Simulation summary

According to DFT (r2SCAN), Cu substituting for Ag in Au5Ag (space group Cmmm) (1 in 6) (remark: doubtful) has an average DOS within approximately ±0.4 eV of the Fermi level of 0.254 states/eV per atom.

According to PET-OMat-S (machine-learned potential), tetragonal Y5PtZn4 (space group P4/mmm) (remark: without LO-TO splitting) has a highest-frequency Γ mode without LO–TO splitting of 176 1/cm.

According to v2-sregTM, the (100) surface of Pd8SbP2 (space group C2/m) (7.1 Å film) has a work function of 4.70 eV.

According to hybrid DFT (HSE06), the (10-10) surface of Ti3Co2Au3 (space group P-62m) (11.8 Å film) has a calculated energy band gap of 0.00 eV.

According to DFT (r2SCAN), Al substituting for Zn in BaPtZn (space group P63/mmc) (1 in 12) has a lattice constant a of 4.422 Å, a c-axis lattice parameter of 18.56 Å, an average bond length at the dopant site (3 nearest neighbors) of 2.468 Å and a volumetric strain based on volume per atom of 0.425 %.

According to hybrid DFT (HSE06), orthorhombic La5IrGa2(100) surface (space group Pbam) (19.8 Å thin film) has a calculated energy band gap of 0.00 eV.

According to DFT (r2SCAN), trigonal PtNiAl3 (space group P3m1) has a lattice constant a of 4.116 Å, a c-axis lattice parameter of 5.033 Å, a mass per unit volume of 7.527 g/cc, a mean NN distance of 2.469 Å and a shortest interatomic distance of 2.443 Å.

According to DFT (r2SCAN), triclinic Cs6Pt3CP5 (space group P1) (middle one of the dopant pairs) has a pair binding energy (negative = bound) of -0.447 eV.

At the MACE-MPA-0 (machine-learned potential) level, substitutional Sb on the As site in tetragonal CdAs2 (space group I4122) (1 out of 16) shows a substitutional energy of 0.20 eV.

According to DD-RSH-CAM, substitutional S on the O site (site 3 of 3) in monoclinic ZrSi2O6 (space group C2/c) (1 out of 24) has a calculated largest gap near EF of 7.169 eV and a calculated electronic gap between occupied and empty levels of 7.169 eV.

At the AM05 level, substitutional Rh on the Nb site in A15 Nb3Al (1 out of 24) shows an average DOS within approximately ±0.4 eV of the Fermi level of 1.130 states/eV per atom.

At the DFT-PBEsol level, trigonal Hf3PdNiAuAl3 (space group P3) shows an average DOS within approximately ±0.4 eV of the Fermi level of 0.535 states/eV per atom.

At the hybrid DFT (HSE06) level, a neutral Ag-on-Li antisite in LiAgBi2Se4 (space group P2/m) (32-atom cell) shows a calculated largest gap near EF of 0.855 eV and a calculated electronic gap between occupied and empty levels of 0.855 eV.

At the mBEEF level, substitutional Al on the In site in cubic In3Se4 (space group P-43m) (x_Al = 8.33%) (remark: doubtful) shows an average DOS within approximately ±0.4 eV of the Fermi level of 0.358 states/eV per atom.

According to DFT (r2SCAN), orthorhombic LiCuIn4AsPS4 (space group Pmn21) has a volume of 23.6 Å3/atom.

According to PET-OMat-S (machine-learned potential), tetragonal Ti2NbCu12 (space group I4/m) has an elastic constant C44 of 56.47 GPa, a maximum zone-centre vibrational frequency of the computational cell of 262.9 1/cm, a ΔH_mix relative to NbCu4 (I4/m) and TiCu4 (I4/m) of 1.658 meV/atom, a Poisson's ratio (Hill) of 0.373, a longitudinal wave velocity of the polycrystalline aggregate of 4.820 km/s and a transverse sound velocity vt of the polycrystalline aggregate of 2.172 km/s.

According to MVS, a sheet of GeSe (space group R-3m) (1 layer) (remark: doubtful) has an electron affinity (EA) of 3.35 eV. Measurements on GeSe (Pnma) find an electron affinity of 4.27 eV (ionisation energy less the band gap).

At the hybrid DFT (HSE06) level, tetragonal NaPoSe2(101) surface (space group I41/amd) (16.0 Å thin film) shows a work function of 4.34 eV.

At the DFT (r2SCAN) level, BaAu2SnSe3S (space group P1) shows a volume of 29.1 Å3/atom.

At the HISS level, substitutional Pt on the Cu site in orthorhombic AgCu2PS4 (space group Pmn21) (1 out of 8) shows a calculated electronic gap between occupied and empty levels of 1.761 eV, a net μ_spin per cell of 1 μB and a maximum site-projected spin moment of 0.502 μB.

At the MS-PBEl level, monoclinic Pd3AuCu(001) surface (space group C2/c) (6.7 Å thin film) shows an average DOS within approximately ±0.2 eV of the Fermi level of 1.207 states/eV per atom.

According to hybrid DFT (HSE06), rhombohedral ordered AlP0.2Sb0.8 (space group R3m) has a lattice constant a of 4.264 Å, a c-axis lattice parameter of 52.31 Å, a mass per unit volume of 3.948 g/cc, a mean NN distance of 2.575 Å and a shortest interatomic distance of 2.377 Å.

According to MS0, monoclinic Zr6AlC4 (space group P21/m) has an average DOS within approximately ±0.4 eV of the Fermi level of 0.340 states/eV per atom.

At the hybrid DFT (HSE06) level, tetragonal RhCo8 (space group I4/mmm) shows an average DOS within approximately ±0.2 eV of the Fermi level of 0.407 states/eV per atom, a degree of spin polarisation around EF of -48.89 % and a maximum site-projected spin moment of 2.034 μB.